Simulation summary

monoclinic K2ThSnSeS3 (space group Pm) / PBEsol / volume: 28.1 Å³/atom
trigonal CdBeSSe (space group P3m1) / r2SCAN+rVV10 / volume: 20.9 Å³/atom
tetragonal Y2ZrInN (space group P4/mmm) / PBEsol / volume: 20.2 Å³/atom
NbWMoC3 (space group Amm2) / LAK / volume: 11.0 Å³/atom
trigonal ordered Cd0.5Zn0.5S0.5Se0.5 (space group P3m1), -0.8% biaxial strain in the (0001) plane / Stillinger-Weber (force field) / volume: 23.5 Å³/atom
triclinic ordered Al0.5In0.5GaS2Se (space group P1), +1.6% uniaxial strain along [010] / HSE06 / volume: 24.6 Å³/atom
hexagonal ZrCuSn (space group P6_3mc), +0.5% biaxial strain in the (0001) plane / PET-OMAD-S (machine-learned potential) / volume: 18.4 Å³/atom
Ba3CaS4 (space group Cmmm) / LDA / volume: 28.6 Å³/atom
rhombohedral NaInS2 (space group R-3m) / vdW-DF2 / volume: 23.4 Å³/atom; vs expt.: volume 20.76 Å³/atom (diffraction)
triclinic HfScAu8Zn2 (space group P-1) / optPBE-vdW / volume: 18.2 Å³/atom
KAl2NbO6 (space group C2/m) / PBEsol / volume: 11.7 Å³/atom
AlRhPdZn (space group F-43m) / r2SCAN / volume: 13.6 Å³/atom